Calculated properties

compound  space group  system  functional  remark  result  experiment
AuSn$_{8}$Sb  C222  -2.4% biaxial strain in the (001) plane  r²SCAN  -  calculated band gap 0.00 eV  -
Co$_{3}$NiSi$_{8}$  C2/m  +1.5% biaxial strain in the (100) plane  PBEsol  -  density of states within about 0.4 eV of the Fermi level 0.276 states/eV per atom; energy relative to the unstrained cell 6.464 meV/atom; mean in-plane stress, positive in tension 5.357 GPa  -
BiCl$_{3}$  -  ultrathin sheet  PBEsol  -  ionization potential 7.70 eV  -
RuMoN2  R-3m  at 4 GPa  r²SCAN  -  lattice constant a 3.174 Å; lattice constant c 13.44 Å; density 9.562 g/cm³; mean distance to the nearest neighbour 2.140 Å; shortest distance from Ru to its first shell of neighbours 2.132 Å; longest distance from Ru to its first shell of neighbours 2.132 Å  -
CaZn$_{3}$O$_{4}$  I$\bar{4}$2m  +1% uniaxial strain along [100]  PBEsol  -  volume 13.0 Å³/atom  -
RbAu$_{3}$Se$_{2}$  P$\bar{3}$m1  +1.2% biaxial strain in the (0001) plane  PET-OMat-S (machine-learned potential)  -  energy relative to the unstrained cell 0.328 meV/atom; mean in-plane stress, positive in tension 0.140 GPa  -
alpha-Ti  -  at 16 GPa  PBEsol  -  volume 14.9 Å³/atom  Ti (P63/mmc) at ambient pressure: volume 17.64 Å³/atom (diffraction)
wurtzite MgO  -  -  PBEsol  -  shear modulus (Hill average) 41.01 GPa; Young's modulus (Hill average) 109.8 GPa; elastic constant C11 195.5 GPa; elastic constant C12 104.5 GPa; elastic constant C13 100.2 GPa  MgO (Fm-3m): Young's modulus 305 GPa (polycrystal, fully dense); MgO (rock salt, Fm-3m): shear modulus 130 GPa (293 K)
Hg$_{4}$SSe$_{2}$Te  P3m1  -  SevenNet-0 (machine-learned potential)  without LO-TO splitting  highest zone-center phonon 234 cm-1  -
NaSbSeTe  -  ultrathin sheet, +1.2% uniaxial strain along a shortest lattice vector  PBEsol  doubtful  hole mass (harmonic mean over directions) 0.125 m_e  -
Si$_{4}$Ge$_{3}$  C2/m  -  LAK  -  density of states within about 0.2 eV of the Fermi level 0.282 states/eV per atom  -
In$_{2}$Ga$_{3}$AlP$_{6}$  P3m1  -  PBEsol  -  density 4.126 g/cm³; mean distance to the nearest neighbour 2.388 Å; lattice constant a 3.937 Å; lattice constant c 19.53 Å; mean distance from the P site to its 4 nearest neighbours 2.423 Å  -
Hf$_{2}$AuAl$_{3}$  R$\bar{3}$m  -  LDA  -  volume 16.6 Å³/atom  -
ordered InP$_{0.5}$As$_{0.5}$  P$\bar{4}$m2  -  RPBE  without LO-TO splitting  highest zone-center phonon 272 cm-1  -
WS$_{2}$  P6$_{3}$/mmc  +2.4% biaxial strain in the (0001) plane  optB88-vdW  without LO-TO splitting  highest zone-center phonon 413 cm-1  unstrained WS2 (P63/mmc): highest zone-centre phonon 438.3 cm⁻¹ (powder, 300 K, infrared reflectance)
TiNbO$_{4}$  Cmmm  -  PBE  -  lowest optical phonon at the zone centre (negative if imaginary) 117.4 cm⁻¹  -
RuSnS$_{4}$  Cmmm  -  PET-OMat-S (machine-learned potential)  -  formation energy -0.15 eV/atom  -
HfWC$_{2}$  R$\bar{3}$m  +1% uniaxial strain along [1-100]  PBE  -  lattice constant a 3.197 Å; lattice constant c 15.56 Å; density 14.06 g/cm³; mean distance to the nearest neighbour 2.229 Å; shortest distance from C to its first shell of neighbours 2.210 Å; longest distance from C to its first shell of neighbours 2.295 Å  -
ZrSiO$_{4}$  Cmmm  -  PBEsol  without LO-TO splitting  highest zone-center phonon 832 cm-1  ZrSiO4 (zircon, tetragonal, I41/amd): highest zone-centre phonon 1008 cm⁻¹ (Raman spectroscopy)
Ta6RuCo6Ga16  Fm-3m  -  PBE  -  volume 14.4 Å³/atom  -
HgZnPI  Pmm2  -1% biaxial strain in the (001) plane  HSE06@PBE  -  calculated smallest direct gap 2.076 eV  -
TaPbS2  P63/mmc  -  LDA  -  elastic constant C44 7.31 GPa; Poisson's ratio (Hill average) 0.344  -
hexagonal GaN  -  +1% uniaxial strain along [11-20]  PBEsol  without LO-TO splitting  highest zone-center phonon 675 cm-1  unstrained GaN (P63mc): highest zone-centre phonon 692 cm⁻¹ (300 K, inelastic x-ray scattering)
ordered In$_{0.5}$Ga$_{0.5}$Te  P$\bar{6}$m2  +1.6% biaxial strain in the (0001) plane, other dimensions held  r2SCANh  -  calculated band gap 0.81 eV  -
CsSn$_{2}$Cl$_{5}$  I4/mcm  +2% biaxial strain in the (001) plane  PET-OMat-S (machine-learned potential)  -  energy relative to the unstrained cell 1.770 meV/atom; mean in-plane stress, positive in tension 0.408 GPa  -
SiO2  Ima2  +2.25% biaxial strain in the (100) plane  r²SCAN  -  volume 18.3 Å³/atom  unstrained SiO2 (P3221): volume 12.55 Å³/atom (diffraction)
Al$_{3}$BN$_{4}$  P3m1  -  PBEsol  -  calculated smallest direct gap 4.263 eV  -
AgCuHgI$_{4}$  P222  +0.8% biaxial strain in the (100) plane  PBE  -  energy relative to the unstrained cell 0.192 meV/atom; mean in-plane stress, positive in tension 0.119 GPa  -
Ti$_{4}$Ge$_{3}$C  Pm  -  PET-OMAD-S (machine-learned potential)  -  shear modulus (Hill average) 37.98 GPa; Young's modulus (Hill average) 101.9 GPa; Poisson's ratio (Hill average) 0.342; longitudinal speed of sound in a polycrystal 5.460 km/s; transverse speed of sound in a polycrystal 2.677 km/s; elastic Debye temperature 351.6 K  -
rocksalt PbSe  -  +1% biaxial strain in the (111) plane  LAK  -  volume 32.0 Å³/atom  unstrained PbSe (Fm-3m): volume 28.45 Å³/atom (120 K, diffraction)
Cs$_{2}$VPbBr$_{6}$  Fm$\bar{3}$m  -  PET-OMat-S (machine-learned potential)  -  formation energy -1.39 eV/atom  -
In$_{2}$NP  P3m1  +0.8% uniaxial strain along [1-100]  MACE-MPA-0 (machine-learned potential)  -  energy relative to the unstrained cell 0.359 meV/atom; uniaxial stress, positive in tension 0.696 GPa  -